Within DFT (PBEsol), Zn8S5Se2Te in P3m1 (-0.75% biaxial strain in the (0001) plane) is found to have a V/N of 20.7 Å3/atom.
Within PET-OMat-S (machine-learned potential), Co2NiCu2 in No. 12 ([010] axis strained uniaxially by +1%) is found to have a V/N of 11.3 Å3/atom.
As measured, C18H10F6 (P-1) has a volume of 10.45 Å³/atom (183 K, diffraction). Within rVV10, C18H10F6 in No. 2 is found to have a V/N of 10.0 Å3/atom.
Experiment gives unstrained SiO2 (P6222) a volume of 13.23 Å³/atom (diffraction). high quartz (silicon(IV) oxide) ([0001] axis strained uniaxially by +0.8%) was studied in DFT (LDA), where its V/N equals 13.6 Å3/atom.
In experiments on Pb2OF2 (P42/nmc), the volume is 19.02 Å³/atom (diffraction). Pb2OF2 in No. 137 was studied in SevenNet-l3i5 (machine-learned potential), where its V/N equals 20.7 Å3/atom.
Within vdW-DF2, In4Al2P3Sb2As in No. 146 (under biaxial strain of -2.25% in the (10-10) plane) is found to have a V/N of 29.2 Å3/atom.
NiAl4 in No. 87 (under biaxial strain of +2.4% in the (001) plane) was studied in EAM (force field), where its V/N equals 14.5 Å3/atom.
Within DFT (PBEsol), Hf2Ti2Mn3Ir in Pmmm (+0.8% biaxial strain in the (100) plane) is found to have a V/N of 14.6 Å3/atom.
When H4MnAs3NS6 (R3) is measured, the volume is 17.63 Å³/atom (93 K, diffraction). Within PET-OMat-S (machine-learned potential), H4MnAs3NS6 in R3 is found to have a V/N of 18.6 Å3/atom.
Within DFT (PBEsol), TbHO2 in No. 11 is found to have a V/N of 11.0 Å3/atom.
In experiments on Cu2ZnGeSe4 (I-42m) at ambient pressure, the volume is 21.73 Å³/atom (diffraction). Within DFT (r2SCAN), stannite Cu2ZnGeSe4 in I-42m (at 2 GPa) is found to have a V/N of 21.2 Å3/atom.
Within SevenNet-0 (machine-learned potential), Hg8S6TeSe in Pm is found to have a V/N of 28.7 Å3/atom.
Within BEEF-vdW, AsSb2Te4 in No. 166 is found to have a V/N of 32.5 Å3/atom.
In the lab, SO2 (Aea2) shows a volume of 18.45 Å³/atom (143 K, diffraction). Within DFT (LDA), sulfur(IV) oxide in No. 141 is found to have a V/N of 10.8 Å3/atom.
Au8SF6 in No. 148 was studied in DFT (r2SCAN), where its V/N equals 16.2 Å3/atom.
Experimentally, unstrained Ni3Sn (Pm-3m) has a volume of 13.03 Å³/atom (diffraction). Within DFT (r2SCAN), Cu3Au-type Ni3Sn ([001] axis strained uniaxially by +1.2%) is found to have a V/N of 12.6 Å3/atom.